Computed values

hexagonal intermetallic VZn2 (P6/mmm, No. 191) | DFT-HSE06 (remark: not the ground state; doubtful: it includes the strain energy of another functional's geometry) | E_f: 0.1 eV per atom
orthorhombic OS8W3 (Cmmm, No. 65), pressure: 8 GPa | vdW-DF-cx | average DOS within approximately ±0.4 eV of the Fermi level: 0.556 states/eV per atom
tetragonal yttrium vanadium germanide YV2Ge2 (I4/mmm, No. 139) | DFT-HSE06 | E_f: -0.7 eV per atom
hexagonal C2MgSSc4 (P-6m2, No. 187) | DFT-PBEsol | lowest optical phonon frequency at Γ (imaginary shown as negative): 77.03 1/cm | basal-plane ρe-ph at 300 K: 25.34 μΩ-cm | EPC constant λ: 0.279 | electron mean free path (EMFP) at 300 K: 5.726 nm
Mn3PtN (P-4m2) | DFT-PBEsol | magnetic moment per atom: 0.0 Bohr magnetons per atom
orthorhombic intermetallic NbPd2 (Immm, No. 71) | DFT-HSE06 | E_f: -0.5 eV per atom
rhombohedral strontium silver antimonide SrAg4Sb2 (R-3m, No. 166), +3% [11-20] uniaxial strain | DFT-r2SCAN | cell volume per atom: 24 Å³ per atom [experiment: unstrained SrAg4Sb2 (R-3m): volume 23.19 Å³/atom (295 K, diffraction)]
CaAl2Si2-type As2BaCd2 (P-3m1, No. 164), pressure: 1 GPa | r²SCANh | calculated smallest valence-to-conduction band gap at the same k-point: 1.212 eV [experiment: As2BaCd2 (P-3m1) at ambient pressure: band gap 0.73 eV (powder, photoluminescence)]
orthorhombic intermetallic Nb3CuAu2Zn6 (Cmmm, No. 65), -1.2% [010] uniaxial strain | DFT-r2SCAN (remark: without LO-TO splitting) | maximum zone-center phonon frequency (no LO-TO splitting): 237 1/cm
beta-TaNO (P21/c) | DFT-PBEsol | lowest optical phonon frequency at Γ (imaginary shown as negative): 130.7 1/cm | average κL at 300 K: 25.68 W/mK | isotropic average of the lattice thermal conductivity tensor at 300 K in the absence of isotopic disorder: 25.70 W/mK
orthorhombic intermetallic AuSn2 (Pnnm, No. 58), biaxially strained by +4.5% in the (010) plane | rev-vdW-DF2 | cell volume per atom: 26 Å³ per atom [experiment: unstrained AuSn2 (Pbca): volume 23.72 Å³/atom (diffraction)]
trigonal beryllium cadmium zinc sulfide Be2CdZnS4 (P3m1, No. 156) | GAM | static dielectric constant ε0: 9
TiNbMoZn (P4mm), -3% uniaxial strain along [001] | DFT-HSE06 | average DOS within approximately ±0.2 eV of the Fermi level: 0.605 states/eV per atom | avg. Fermi velocity vF: 3.663 10⁵ m/s | elastic strain energy: 7.693 meV atom⁻¹ | uniaxial stress (tension positive): -5.556 GPa
trigonal Be4Cd2S3Se3 (P3m1, No. 156) | HISS+SOC | calculated E_gap: 3.6 eV
orthorhombic GeOPb3 (Imma, No. 74) | DFT-r2SCAN | E_f: -0.2 eV per atom
AuRhS2 (R-3m) | DFT-PBEsol | hole conductivity effective mass (directional harmonic mean): 0.836 m_0 | modulus of rigidity (Hill average): 34.82 GPa | E_Hill: 95.36 GPa | C11: 149.9 GPa | C12: 71.28 GPa